DFT results

Formula, Space group, System, experimental value, Functional, Remark, Result
tetragonal AlHf, P4/mmm, fixed TiAl cell, -, PET-MAD-S 1.6 (machine-learned potential), -, elastic modulus C44 151.0 GPa; isotropic Poisson ratio (VRH) 0.265; polycrystalline longitudinal sound velocity 5.317 km s⁻¹; aggregate shear-wave velocity VS 3.007 km s⁻¹; θD from elastic constants 394.3 K
ZrSiSe, P4/nmm, -, -, MACE-MPA-0 (machine-learned potential), -, elastic modulus C44 84.95 GPa; isotropic Poisson ratio (VRH) 0.169; polycrystalline longitudinal sound velocity 5.864 km s⁻¹; aggregate shear-wave velocity VS 3.702 km s⁻¹; θD from elastic constants 458.1 K
trigonal Ga4TeSeS2, P3m1, -, -, PBE+D3(BJ), -, elastic modulus C44 11.75 GPa; isotropic Poisson ratio (VRH) 0.235
trigonal tellurium, -, -, "C44 31.8 GPa (single crystal), Poisson's ratio 0.33 (hexagonal), longitudinal speed of sound 2610 m/s, transverse speed of sound 1.41 km/s (polycrystal, 98% dense, ultrasonic pulse-echo), Debye temperature 153 K (trigonal)", PBEsol+D3, doubtful, elastic modulus C44 61.70 GPa; isotropic Poisson ratio (VRH) 0.242; polycrystalline longitudinal sound velocity 3.664 km s⁻¹; aggregate shear-wave velocity VS 2.137 km s⁻¹; θD from elastic constants 223.1 K
fcc Ir, Fm-3m, -, "C44 256 GPa (single crystal, 300 K)", rev-vdW-DF2, -, elastic modulus C44 274.9 GPa
rock-salt TiN, Fm-3m, -, "C44 163 GPa (cubic), Poisson's ratio 0.25, longitudinal speed of sound 9.4 km/s (Brillouin scattering), transverse speed of sound 5.72 km/s (Brillouin scattering), Debye temperature 636 K (rock-salt (B1))", GGA-PBEsol, -, elastic modulus C44 165.1 GPa; isotropic Poisson ratio (VRH) 0.234; polycrystalline longitudinal sound velocity 10.14 km s⁻¹; aggregate shear-wave velocity VS 5.979 km s⁻¹; θD from elastic constants 937.0 K
trigonal Ga5CdLi6, P3m1, -, -, SevenNet-0 (machine-learned potential), -, elastic modulus C44 3.58 GPa; isotropic Poisson ratio (VRH) 0.437; polycrystalline longitudinal sound velocity 3.041 km s⁻¹; aggregate shear-wave velocity VS 1.016 km s⁻¹; θD from elastic constants 137.0 K
In4PAs2Sb, P3m1, -, -, GGA-PBEsol, -, elastic modulus C44 20.18 GPa; isotropic Poisson ratio (VRH) 0.306; Vickers hardness predicted by an empirical model 3.595 GPa; polycrystalline longitudinal sound velocity 3.949 km s⁻¹; aggregate shear-wave velocity VS 2.089 km s⁻¹; θD from elastic constants 226.3 K
Y2AlGaO6, R3, -, -, MACE-MPA-0 (machine-learned potential), -, elastic modulus C44 80.30 GPa; isotropic Poisson ratio (VRH) 0.237; polycrystalline longitudinal sound velocity 6.322 km s⁻¹; aggregate shear-wave velocity VS 3.713 km s⁻¹; θD from elastic constants 551.0 K
rhombohedral BiAu5, R32, -, -, PET-OMat-S (machine-learned potential), -, elastic modulus C44 26.38 GPa
tetragonal SnSi5, I-4m2, -, -, PET-OMat-S (machine-learned potential), -, elastic modulus C44 56.69 GPa
trigonal CuNi2Co, P3m1, -, -, EAM (force field), -, elastic modulus C44 52.48 GPa; isotropic Poisson ratio (VRH) 0.302; polycrystalline longitudinal sound velocity 5.211 km s⁻¹; aggregate shear-wave velocity VS 2.775 km s⁻¹; θD from elastic constants 411.9 K
tetragonal TaNbPb2O6, P4/mmm, -, -, SevenNet-0 (machine-learned potential), -, elastic modulus C44 32.13 GPa
trigonal InB2AlN4, P3m1, -, -, PET-OMAD-S (machine-learned potential), -, elastic modulus C44 100.9 GPa
trigonal GaInAs2, P3m1, -, -, GGA-PBE, doubtful, elastic modulus C44 25.12 GPa; isotropic Poisson ratio (VRH) 0.277; Vickers hardness predicted by an empirical model 4.293 GPa; polycrystalline longitudinal sound velocity 4.209 km s⁻¹; aggregate shear-wave velocity VS 2.338 km s⁻¹; θD from elastic constants 259.4 K
hexagonal PdFe3, P-6m2, -, -, EAM (force field), -, elastic modulus C44 35.39 GPa; isotropic Poisson ratio (VRH) 0.355; polycrystalline longitudinal sound velocity 4.491 km s⁻¹; aggregate shear-wave velocity VS 2.128 km s⁻¹; θD from elastic constants 305.6 K
tetragonal AlGa3P4, P-4m2, -, -, PET-OMAD-S+D3(BJ) (machine-learned potential), -, elastic modulus C44 58.11 GPa; isotropic Poisson ratio (VRH) 0.278; Vickers hardness predicted by an empirical model 6.686 GPa; polycrystalline longitudinal sound velocity 6.156 km s⁻¹; aggregate shear-wave velocity VS 3.413 km s⁻¹; θD from elastic constants 419.4 K
trigonal Cd3SeTe2, P3m1, -, -, PET-OMat-S+D3(BJ) (machine-learned potential), -, elastic modulus C44 10.63 GPa; isotropic Poisson ratio (VRH) 0.365; polycrystalline longitudinal sound velocity 3.224 km s⁻¹; aggregate shear-wave velocity VS 1.488 km s⁻¹; θD from elastic constants 156.2 K
CsCl-type ZnLa, Pm-3m, -, -, GGA-PBE, -, elastic modulus C44 34.85 GPa; direction-averaged Drude plasma frequency 4.666 eV; ρ0λ averaged over transport directions 11.70 10⁻¹⁶ Ω m²; isotropic Poisson ratio (VRH) 0.271; polycrystalline longitudinal sound velocity 3.574 km s⁻¹; aggregate shear-wave velocity VS 2.004 km s⁻¹
rhombohedral Al4NP3, R3m, -, -, PET-MAD-S 1.6 (machine-learned potential), -, elastic modulus C44 50.53 GPa
trigonal Mg3SeTe2, P3m1, -, -, PET-OMat-S+D3(BJ) (machine-learned potential), -, elastic modulus C44 9.60 GPa; isotropic Poisson ratio (VRH) 0.368; polycrystalline longitudinal sound velocity 3.886 km s⁻¹; aggregate shear-wave velocity VS 1.776 km s⁻¹; θD from elastic constants 190.7 K
hexagonal tungsten carbide (WC), P6_3mc, fixed WN cell, -, PET-MAD-S 1.6 (machine-learned potential), -, elastic modulus C44 5.99 GPa
tetragonal molybdenum monoarsenide (MoAs), I4_1md, -, -, PET-OMAD-S (machine-learned potential), -, elastic modulus C44 65.51 GPa
trigonal GaIn2As3, P3m1, -, -, GGA-PBEsol, -, elastic modulus C44 26.59 GPa